DFT results

| Formula | Symmetry | System | Method | Result | measured |
|---|---|---|---|---|---|
| Heusler FeCo₂Ge | - | - | DFT (PBE) | unit-cell edge length a 5.737 Å | a = 5.738 Å |
| chalcopyrite CuInS₂ | - | - | DFT (PBEsol) | unit-cell edge length a 5.481 Å; c 11.02 Å | a = 5.52, c = 11.06 Å (chalcopyrite) |
| trigonal WSi₂C₃ | P3m1 | - | DFT (PBE) | unit-cell edge length a 3.106 Å; c 16.31 Å | - |
| In3Ga3PAs5 | Pmm2 | Si substituting for In (next to 2 As and 2 P), 1 in 6 | r2SCAN meta-GGA | unit-cell edge length a 4.116 Å; unit-cell parameter b 12.43 Å; c 5.800 Å; average distance from the dopant site to its 4 nearest neighbors 2.376 Å; lattice volume change on a per-atom basis -1.098 % | - |
| Ga4Al2P5As | Cm | Sn substituting for Ga (site 1 of 4), 8.33% Sn | DFT (PBEsol) | unit-cell edge length a 14.39 Å; unit-cell parameter b 3.884 Å; c 9.306 Å; average distance from the dopant site to its 4 nearest neighbors 2.538 Å; lattice volume change on a per-atom basis 1.602 % | - |
| Al3As2Sb | I-4m2 | Ge substituting for Sb, 1 in 5 | DFT (PBE) | unit-cell edge length a 4.122 Å; c 17.85 Å; average distance from the dopant site to its 4 nearest neighbors 2.486 Å; lattice volume change on a per-atom basis -1.372 % | - |
| In2GaAl2Sb5 | R3m | - | DFT (PBE) | unit-cell edge length a 4.518 Å; c 55.38 Å; density 4.896 g cm⁻³; nearest-neighbor distance averaged over all atoms 2.738 Å; minimum interatomic distance 2.694 Å | - |
| orthorhombic AgCuAl | Imm2 | - | r2SCAN meta-GGA | unit-cell edge length a 3.033 Å; unit-cell parameter b 3.216 Å; c 8.807 Å | - |